Simulation summary

Pd6AuCu2Sn3 [#47], under biaxial strain of -0.75% in the (010) plane; r2SCAN; lattice parameter a: 3.842 Å; cell length b: 4.092 Å; c lattice constant: 12.05 Å; crystal density: 11.56 g/cm^3; mean distance to the closest neighbouring atom: 2.751 Å; shortest center-to-vertex distance in the Cu coordination polyhedron: 2.729 Å
Ge3Sn8C [#156]; r2SCAN; lattice parameter a: 4.322 Å; c lattice constant: 21.39 Å; crystal density: 5.660 g/cm^3; mean distance to the closest neighbouring atom: 2.557 Å; shortest center-to-vertex distance in the Sn coordination polyhedron: 2.558 Å; maximum first-shell bond length around tin: 2.835 Å
Zr4NiGa [#124], at 6 GPa; r2SCAN; lattice parameter a: 6.532 Å; c lattice constant: 5.209 Å; crystal density: 7.372 g/cm^3; mean distance to the closest neighbouring atom: 2.687 Å
ilmenite-type LiNbO3 [#148]; HSE06; lattice parameter a: 5.194 Å; c lattice constant: 14.27 Å; crystal density: 4.416 g/cm^3; mean distance to the closest neighbouring atom: 1.930 Å; shortest center-to-vertex distance in the Nb coordination polyhedron: 1.875 Å; maximum first-shell bond length around niobium: 2.117 Å [experiment: a = 5.212, c = 14.356 Å (powder, Powder X-ray Rietveld refinement); LiNbO3 (R3c): density = 4.648 g/cm³ (single crystal, 298 K, congruent composition, Li/Nb = 0.940)]
PNO2F6 [#12]; r2SCAN+D3(BJ) (remark: doubtful); lattice parameter a: 8.563 Å; cell length b: 5.531 Å; c lattice constant: 4.790 Å
Nb6Fe7 [R-3m], at 2 GPa; PBEsol; lattice parameter a: 4.788 Å; c lattice constant: 26.24 Å; crystal density: 9.069 g/cm^3; mean distance to the closest neighbouring atom: 2.521 Å; shortest center-to-vertex distance in the Nb coordination polyhedron: 2.594 Å; maximum first-shell bond length around niobium: 3.060 Å
Ag3I2ClBr6 [#12]; r2SCAN; lattice parameter a: 7.504 Å; cell length b: 12.47 Å; c lattice constant: 7.903 Å; crystal density: 4.919 g/cm^3; mean distance to the closest neighbouring atom: 2.692 Å; conventional unit cell angle β: 94.04 deg
Mn3Fe3Co2Ni2 [#99]; PBEsol (remark: doubtful); lattice parameter a: 2.435 Å; c lattice constant: 17.53 Å; crystal density: 9.068 g/cm^3; mean distance to the closest neighbouring atom: 2.434 Å; shortest center-to-vertex distance in the Ni coordination polyhedron: 2.435 Å; maximum first-shell bond length around nickel: 2.495 Å
C4H9NO2Se [P-1], +0.5% uniaxial strain along [010]; r2SCAN+D3(BJ); lattice parameter a: 5.182 Å; cell length b: 5.491 Å; c lattice constant: 11.44 Å; crystal density: 2.006 g/cm^3; mean distance to the closest neighbouring atom: 1.152 Å; shortest center-to-vertex distance in the Se coordination polyhedron: 1.467 Å
C6H8N2O3 [#15], at 6 GPa; r2SCAN+D3(BJ); lattice parameter a: 17.74 Å; cell length b: 3.229 Å; c lattice constant: 19.32 Å; crystal density: 1.904 g/cm^3; mean distance to the closest neighbouring atom: 1.097 Å; shortest center-to-vertex distance in the N coordination polyhedron: 1.028 Å [experiment: C6H8N2O3 (C2/c): a = 18.747, b = 3.813, c = 20.481 Å (single crystal, 298 K, single-crystal X-ray diffraction, on the paper's own axes)]
GaAlN2 [#8]; r2SCAN; lattice parameter a: 11.55 Å; cell length b: 3.147 Å; c lattice constant: 5.445 Å; crystal density: 4.746 g/cm^3; mean distance to the closest neighbouring atom: 1.902 Å; conventional unit cell angle β: 118.1 deg
Ge3SiC [#8]; r2SCAN; lattice parameter a: 12.03 Å; cell length b: 3.672 Å; c lattice constant: 9.008 Å; crystal density: 4.923 g/cm^3; mean distance to the closest neighbouring atom: 2.142 Å; conventional unit cell angle β: 119.0 deg
LuVNO [P4/mmm], +3% biaxial strain in the (001) plane; HSE06; lattice parameter a: 3.351 Å; c lattice constant: 4.441 Å; crystal density: 8.520 g/cm^3; mean distance to the closest neighbouring atom: 2.221 Å; shortest center-to-vertex distance in the O coordination polyhedron: 2.221 Å; maximum first-shell bond length around oxygen: 2.370 Å
FeIr2Al4 [#139]; r2SCAN; lattice parameter a: 5.842 Å; c lattice constant: 5.866 Å; crystal density: 9.093 g/cm^3; mean distance to the closest neighbouring atom: 2.533 Å
MgHgZn2Te4 [#160]; HSE06; lattice parameter a: 4.469 Å; c lattice constant: 44.03 Å; crystal density: 5.665 g/cm^3; mean distance to the closest neighbouring atom: 2.716 Å
Ga4TaNb3O16 [#5], uniaxial [001] strain of -2.4%; HSE06; lattice parameter a: 9.133 Å; cell length b: 11.21 Å; c lattice constant: 6.565 Å; crystal density: 6.586 g/cm^3; mean distance to the closest neighbouring atom: 1.907 Å; shortest center-to-vertex distance in the Nb coordination polyhedron: 1.879 Å
Ni2GeSi [#11]; r2SCAN; lattice parameter a: 5.232 Å; cell length b: 3.366 Å; c lattice constant: 5.724 Å; crystal density: 7.186 g/cm^3; mean distance to the closest neighbouring atom: 2.292 Å; conventional unit cell angle β: 90.05 deg
Co2Ag2Ir3 [#8], under biaxial strain of -1.6% in the (001) plane; PBEsol; lattice parameter a: 9.036 Å; cell length b: 2.650 Å; c lattice constant: 7.955 Å; crystal density: 15.91 g/cm^3; mean distance to the closest neighbouring atom: 2.546 Å; shortest center-to-vertex distance in the Ir coordination polyhedron: 2.502 Å
BaSrMgH6 [P3m1]; HSE06; lattice parameter a: 5.577 Å; c lattice constant: 4.367 Å; crystal density: 3.604 g/cm^3; mean distance to the closest neighbouring atom: 2.109 Å
21R-SiC [#160], uniaxial [1-100] strain of -2%; PBEsol; lattice parameter a: 3.039 Å; c lattice constant: 52.98 Å; crystal density: 3.261 g/cm^3; mean distance to the closest neighbouring atom: 1.867 Å; shortest center-to-vertex distance in the Si coordination polyhedron: 1.867 Å; maximum first-shell bond length around silicon: 1.892 Å [experiment: unstrained SiC (21R, R3m): a = 3.08, c = 52.89 Å; unstrained SiC (6H, P63mc): density = 3.217 g/cm³ (X-ray)]
Pb2ZnO2Cl2 [#12], under biaxial strain of -1.5% in the (001) plane; r2SCAN+rVV10; lattice parameter a: 11.32 Å; cell length b: 3.733 Å; c lattice constant: 7.554 Å; crystal density: 7.087 g/cm^3; mean distance to the closest neighbouring atom: 2.241 Å; shortest center-to-vertex distance in the Cl coordination polyhedron: 2.691 Å
CoNi3Ge2 [#99], under biaxial strain of +0.8% in the (001) plane; r2SCAN; lattice parameter a: 3.478 Å; c lattice constant: 5.969 Å; crystal density: 8.743 g/cm^3; mean distance to the closest neighbouring atom: 2.310 Å; shortest center-to-vertex distance in the Co coordination polyhedron: 2.279 Å; maximum first-shell bond length around cobalt: 2.721 Å
Cu3Al [P63/mmc]; r2SCAN; lattice parameter a: 5.159 Å; c lattice constant: 4.188 Å; crystal density: 7.488 g/cm^3; mean distance to the closest neighbouring atom: 2.566 Å; shortest center-to-vertex distance in the Cu coordination polyhedron: 2.563 Å; maximum first-shell bond length around copper: 2.596 Å
BaRu2SiP [#107], uniaxial [001] strain of -2%; r2SCAN; lattice parameter a: 4.171 Å; c lattice constant: 11.44 Å; crystal density: 6.648 g/cm^3; mean distance to the closest neighbouring atom: 2.547 Å; shortest center-to-vertex distance in the Ru coordination polyhedron: 2.312 Å; maximum first-shell bond length around ruthenium: 2.346 Å